Simulation summary

Formula  Space group  Case  measured  Functional  Result
PPd5Zn  P4/mmm  -  -  HISS  DOS within ~0.4 eV of E_F 0.244 states/eV per atom
ScZrPSe  R3m  -  -  r2SCAN+D3(BJ)  DOS within ~0.4 eV of E_F 0.312 states/eV per atom
AuBiSr  P6_3/mmc  arsenic incorporated on the bismuth sublattice (AsBi), 1 in 8  -  MACE-MPA-0 (machine-learned potential)  substitutional energy -0.42 eV
Ti2Nb2CN3  P4/mmm  (110) surface, 10.8 Å film  -  r²SCAN  vacuum work function 3.02 eV
InGaZnO4 (indium gallium zinc oxide)  R3m  iron incorporated on the gallium sublattice (FeGa), 1 in 7  -  r2SCAN+rVV10  substitutional energy 1.31 eV
Co8NbTi6V  I4/mmm  -  -  PET-OMat-S (machine-learned potential)  compression modulus 156 GPa
wolframite-type ScNbO4  P2/c  Zn substituting for Nb, 1 in 4  ScNbO4 (P2/c): optical gap 4.8 eV (from a fit with excitons, not a Tauc plot, at room temperature, by diffuse reflectance, on a powder)  HSE06  theoretical widest gap in the density of states around E_F 2.530 eV; theoretical energy gap between occupied and unoccupied states 0.870 eV; net spin magnetization integrated over the cell 3 μ_B; maximum spin magnetic moment on a single atom 0.749 μ_B
MgS3Zn2  P31m  -  -  vdW-DF3-opt2  theoretical widest gap in the density of states around E_F 2.275 eV; theoretical energy gap between occupied and unoccupied states 2.275 eV
Al9NbTaW  Fmm2  zinc incorporated on the aluminum sublattice (ZnAl) (next to 8 Al, 2 Nb, 1 Ta and 1 W), 1 in 27  -  r2SCAN+SOC  DOS within ~0.4 eV of E_F 0.244 states/eV per atom
MgSnSr  Pnma  (001) facet, 4.4 Å film  -  HSE06  theoretical minimum direct band gap 1.013 eV
ZnIr2Sn2  P-3m1  (11-20) surface, 8.7 Å film  -  r2SCAN+rVV10  specific surface energy 1.45 J m⁻²
ordered Hf0.75Ti0.25Bi  Pmmn  2D sheet, 2 layers  -  r2SCAN+D3(BJ)  mean distance to the closest neighbouring atom 2.980 Å; thickness between the outermost atoms 12.44 Å; average layer spacing d_avg 7.727 Å